Computed values

Within GGA-PBEsol, RuTa5 (No. 12) (-1.5% biaxial (001) strain at constant perpendicular cell length) is found to have a density of states N(E) averaged over approximately EF ± 0.2 eV of 0.653 states/eV per atom, an energy relative to the unstrained structure of 13.00 meV atom⁻¹ and an average in-plane normal stress (+ tensile, − compressive) of -8.463 GPa.

Within B1WC, GaAlSc2N4 (No. 6) (P = 10 GPa) is found to have a computed lowest direct bandgap of 2.837 eV.

NiVGe (No. 187) was studied in DFT-LDA, where its density of states N(E) averaged over approximately EF ± 0.2 eV equals 1.052 states/eV per atom and its Fermi velocity averaged over the Fermi surface equals 1.837 10⁵ m/s.

Fe2AsCl (No. 160) was studied in MACE-MPA-0 (machine-learned potential), where its E_f equals 0.1 eV atom⁻¹.

CdBeSe2 (No. 122) was studied in GGA-PBEsol, where its B0 equals 64 GPa.

Ga2ZnBaGe (No. 119) was studied in PET-MAD-S 1.6 (machine-learned potential), where its second-order elastic constant C44 equals 38.89 GPa, its Poisson's ratio (Voigt–Reuss–Hill average) equals 0.273, its polycrystalline longitudinal sound velocity equals 3.791 km s⁻¹, its S-wave velocity of the polycrystalline material equals 2.120 km s⁻¹ and its Debye temperature ΘD from the average sound velocity equals 250.7 K.

Within r²SCAN, InBa8N4 (No. 166) is found to have a crystal density of 4.490 g/cm^3, an avg. NN distance rNN of 2.821 Å, a cell length a of 8.046 Å, a unit-cell parameter c of 25.12 Å and a mean distance between the barium site and the 3 closest atoms of 2.761 Å.

CoCeAs2 (No. 129) was studied in GGA-PBEsol, where its V/N equals 18 Å^3/atom.

Within HSE, Al4Au3Co (No. 164) (in the CoAu3Sn4 lattice) is found to have a computed E_gap of 0.0 eV.

Within OFR2, CoIrMn6 (No. 123) (remark: doubtful: it includes the strain energy of another functional's geometry) is found to have an E_f of 0.0 eV atom⁻¹.

zinc-blende beryllium sulfide (-1% equibiaxial strain in (001)) was studied in RS-DDH, where its computed lowest direct bandgap equals 7.087 eV.

Within r²SCAN, Li8Ni (No. 139) (remark: doubtful) is found to have an avg. NN distance rNN of 2.712 Å, a cell length a of 8.759 Å and a unit-cell parameter c of 3.980 Å.

Within PET-MAD-S 1.6 (machine-learned potential), cesium hexafluoroaluminate (No. 139) is found to have a V/N of 20 Å^3/atom. Experiment gives Cs3AlF6 (Fm-3m) a volume of 20.26 Å³/atom (diffraction).

Within MACE-MPA-0 (machine-learned potential), Zn2Hg2SeTe3 (P3m1) is found to have a B0 of 41 GPa.

Al8Cu (No. 139) (+2% biaxial (001) strain at constant perpendicular cell length) was studied in r2SCAN+rVV10 (remark: doubtful), where its energy relative to the unstrained structure equals 9.118 meV atom⁻¹.

Pb3CdSSe3 (Imm2) (+1% uniaxial strain along [100]) was studied in r2SCAN+rVV10, where its harmonic average of the effective mass of holes over crystal directions equals 0.239 m_0, its energy relative to the unstrained structure equals 0.535 meV atom⁻¹ and its uniaxial stress (tension positive) equals 0.645 GPa.

Within rev-vdW-DF2, HfSe2 (Pnma) is found to have a V/N of 20 Å^3/atom.

Rh3Co4Ru (Cm) was studied in HSE, where its magnetization M equals 1.6 Bohr magnetons per atom.

Tl5FeY (No. 139) was studied in HSE, where its density of states N(E) averaged over approximately EF ± 0.4 eV equals 0.398 states/eV per atom and its largest on-site spin moment equals 3.220 μB.

Cu3Ni4Co (No. 10) (+2% equibiaxial strain in (001)) was studied in DFT-LDA, where its density of states N(E) averaged over approximately EF ± 0.2 eV equals 1.200 states/eV per atom, its spin polarization ratio near the Fermi energy equals -57.36 % and its largest on-site spin moment equals 1.632 μB.

CsIBr6 (No. 2) was studied in HSE, where its computed E_gap equals 2.7 eV.

Within PET-OMat-S (machine-learned potential), MnMgTeO6 (No. 149) (remark: not the ground state) is found to have a V/N of 11 Å^3/atom.

Within PET-OMat-S (machine-learned potential), Al2STe2 (Imm2) is found to have a B0 of 19 GPa.

Within MACE-MPA-0 (machine-learned potential), Sn2FeBa3O9 (No. 164) (P = 10 GPa) is found to have a V/N of 13 Å^3/atom.

Within GGA-PBEsol, CaAgAsS4 (C2) is found to have a V/N of 25 Å^3/atom.

Ti5CrMn6 (Immm) (-3% uniaxial strain along [010]) was studied in r²SCAN, where its density of states N(E) averaged over approximately EF ± 0.4 eV equals 0.922 states/eV per atom, its energy relative to the unstrained structure equals 12.79 meV atom⁻¹ and its uniaxial stress (tension positive) equals -10.56 GPa.

Within r²SCAN, Sn2Pb2S3Te (No. 25) (-3.6% uniaxial strain parallel to [100]) is found to have a V/N of 28 Å^3/atom.

Bi2PdBa (No. 63) (in the BaPdSb2 lattice) was studied in vdW-DF-cx, where its density of states N(E) averaged over approximately EF ± 0.2 eV equals 0.302 states/eV per atom.

Cd3MgSe3Te (No. 38) (in the MgZn3Se3Te lattice) was studied in HSEsol (remark: doubtful: a control may not isolate what it is meant to, or may not be quite as described), where its computed lowest direct bandgap equals 1.591 eV and its harmonic average of the effective mass of holes over crystal directions equals 0.325 m_0.

Pt9Pd2Mn (No. 123) (in the MnCo2Pt9 lattice) was studied in r²SCAN (remark: doubtful), where its magnetization M equals 0.4 Bohr magnetons per atom.

Zn2HgCdTe4 (No. 6) (+2.4% biaxial (001) strain at constant perpendicular cell length) was studied in Stillinger-Weber (force field), where its energy relative to the unstrained structure equals 11.71 meV atom⁻¹ and its average in-plane normal stress (+ tensile, − compressive) equals 2.436 GPa.

Within r2SCAN+D3(BJ)-ATM, CS14 (No. 166) is found to have a V/N of 26 Å^3/atom. In experiments on CS14 (R-3m), the volume is 25.30 Å³/atom (diffraction).